1. Li2In in Cmcm: PBEsol+SOC density of electronic states g(E) within roughly 0.2 eV on either side of the Fermi level 0.270 states/eV per atom
2. CrCoPd2 in P4/mmm: HSE (remark: doubtful: it relaxed to a cell whose proportions differ from the given one's by over 8%) density of electronic states g(E) within roughly 0.2 eV on either side of the Fermi level 0.566 states/eV per atom, degree of spin polarisation around EF 6.51 %, C11 192.0 GPa, C12 43.50 GPa, C13 127.5 GPa, C33 148.2 GPa
3. VMnGa in I4mm, -0.75% uniaxial strain along [001]: HSE density of electronic states g(E) within roughly 0.2 eV on either side of the Fermi level 0.560 states/eV per atom, average Fermi velocity 4.198 10⁵ m/s, E(ε) − E(0) 0.426 meV/atom, tension-positive uniaxial stress -1.555 GPa
4. Ba2CdCu in R3m, on the lattice of Ba2AgCu: LDA density of electronic states g(E) within roughly 0.2 eV on either side of the Fermi level 0.850 states/eV per atom, average Fermi velocity 3.947 10⁵ m/s
5. face-centered cubic iridium, +1.6% uniaxial strain along [110], other dimensions held: LDA density of electronic states g(E) within roughly 0.2 eV on either side of the Fermi level 0.947 states/eV per atom, average Fermi velocity 7.680 10⁵ m/s, isotropically averaged Drude plasma energy 10.49 eV, direction-averaged ρλ 3.723 10⁻¹⁶ Ω m², E(ε) − E(0) 7.760 meV/atom, tension-positive uniaxial stress 11.08 GPa; vs expt.: Ir (Fm-3m): product of resistivity and mean free path = 3.8 10⁻¹⁶ Ω m² (film, 295 K, by Fuchs' model, Fuchs-Sondheimer fit of resistivity against thickness)
6. HfW2ZrSi4 in Pm: r²SCAN+SOC density of electronic states g(E) within roughly 0.2 eV on either side of the Fermi level 0.228 states/eV per atom
7. ZrHfMo in I4mm, on the lattice of ZrNbMo: r²SCAN+rVV10 density of electronic states g(E) within roughly 0.2 eV on either side of the Fermi level 1.363 states/eV per atom, average Fermi velocity 3.351 10⁵ m/s
8. ZnSnTe2 in R-3m: LDA+SOC density of electronic states g(E) within roughly 0.2 eV on either side of the Fermi level 0.228 states/eV per atom
9. CaCdGa3 in I-4m2: HSE12 density of electronic states g(E) within roughly 0.2 eV on either side of the Fermi level 0.164 states/eV per atom
10. Ta5Cr in P-3m1: HSE03 density of electronic states g(E) within roughly 0.2 eV on either side of the Fermi level 0.867 states/eV per atom, shear modulus (VRH average) 52.96 GPa, Young's modulus (Voigt–Reuss–Hill average) 146.1 GPa, C11 261.7 GPa, C12 191.1 GPa, C13 163.6 GPa
11. HfIn3N4 in Pm-3m: LDA density of electronic states g(E) within roughly 0.2 eV on either side of the Fermi level 0.262 states/eV per atom
12. W3Cr5 in P4/mmm, on the lattice of V3Cr5: LAK density of electronic states g(E) within roughly 0.2 eV on either side of the Fermi level 0.496 states/eV per atom
13. CaAlNi4 in F-43m, on the lattice of CaMgNi4: OFR2 density of electronic states g(E) within roughly 0.2 eV on either side of the Fermi level 0.768 states/eV per atom
14. ZrV2Al2 in P4/mbm, on the lattice of ZrTi2Al2: r²SCAN density of electronic states g(E) within roughly 0.2 eV on either side of the Fermi level 0.920 states/eV per atom
15. TaCuAl in P-62m, on the lattice of TaIrAl: r²SCAN density of electronic states g(E) within roughly 0.2 eV on either side of the Fermi level 0.697 states/eV per atom
16. RhPt4Al5 in P4/mmm: LAK density of electronic states g(E) within roughly 0.2 eV on either side of the Fermi level 0.372 states/eV per atom
17. TiIn3 in I4/mmm: GGA-PBEsol density of electronic states g(E) within roughly 0.2 eV on either side of the Fermi level 0.516 states/eV per atom, average Fermi velocity 4.354 10⁵ m/s
18. Nb7Mo in P4/mmm: GGA-PBEsol density of electronic states g(E) within roughly 0.2 eV on either side of the Fermi level 1.298 states/eV per atom
19. PtSi2 in Fm-3m: r²SCAN density of electronic states g(E) within roughly 0.2 eV on either side of the Fermi level 0.256 states/eV per atom, average Fermi velocity 7.129 10⁵ m/s
20. AuSn2 in Fm-3m: r²SCAN density of electronic states g(E) within roughly 0.2 eV on either side of the Fermi level 0.507 states/eV per atom
21. LaNiSi2 in R3m: GGA-PBEsol density of electronic states g(E) within roughly 0.2 eV on either side of the Fermi level 0.566 states/eV per atom, average Fermi velocity 3.528 10⁵ m/s, isotropically averaged Drude plasma energy 3.542 eV, intraband plasma frequency ωp (E ∥ ab) 3.806 eV, free-carrier plasma energy in the c direction 2.942 eV, direction-averaged ρλ 17.56 10⁻¹⁶ Ω m²
22. HfZr3C in Pm-3m, on the lattice of HfZr3O: LDA density of electronic states g(E) within roughly 0.2 eV on either side of the Fermi level 0.976 states/eV per atom
23. La2Ag3NiAl2 in P3m1: WC density of electronic states g(E) within roughly 0.2 eV on either side of the Fermi level 0.772 states/eV per atom
24. Ba2HfTiRh2As4 in C222, on the lattice of Ba2HfTiRh2P4: mBEEF density of electronic states g(E) within roughly 0.2 eV on either side of the Fermi level 0.376 states/eV per atom